Simulation summary

## NbLi₃S₃Te in R3m, No. 160, biaxially strained by -1% in the (0001) plane
GGA-PBEsol results
average volume per atom: 28.3 Å^3/atom

## Ge2Sb2Se5 in R3m
r2SCAN+rVV10 results
average volume per atom: 25.5 Å^3/atom

## Zn₂SSe in I4̄2d, No. 122, biaxially strained by -0.5% in the (110) plane
GGA-PBEsol results
average volume per atom: 20.6 Å^3/atom

## AlAsSnSe in P3m1, No. 156
PBEsol+D3(BJ) results
remark: doubtful: it relaxed to a cell whose proportions differ from the given one's by over 8%
average volume per atom: 25.0 Å^3/atom

## Bi₂O₂Se in I4/mmm, No. 139, biaxially strained by -1.5% in the (110) plane
HSE results
average volume per atom: 18.0 Å^3/atom
experiment: unstrained Bi2O2Se (I4/mmm): volume 18.49 Å³/atom (diffraction)

## CdAg₂GeTe₂Se₂ in C2, No. 5, biaxially strained by +0.75% in the (100) plane
PET-OMAD-S (machine-learned potential) results
average volume per atom: 28.5 Å^3/atom

## PbCu2O3 in P2/m
GGA-PBEsol results
average volume per atom: 13.5 Å^3/atom

## Al₃Ni in C2/m, No. 12, uniaxially strained by +2% along [100]
vdW-DF2 results
remark: doubtful: it relaxed to a cell whose proportions differ from the given one's by over 8%
average volume per atom: 14.9 Å^3/atom

## L12 Ni3Pd in Pm-3m
r²SCAN results
average volume per atom: 11.7 Å^3/atom

## AgPt₂Hf in I4/mmm, No. 139
AM05 results
average volume per atom: 16.1 Å^3/atom

## InFe in Cmmm, No. 65
HSE results
average volume per atom: 19.5 Å^3/atom

## Zn₂Ba₃Sb₄ in C2/m, No. 12
PET-OMat-S (machine-learned potential) results
average volume per atom: 34.5 Å^3/atom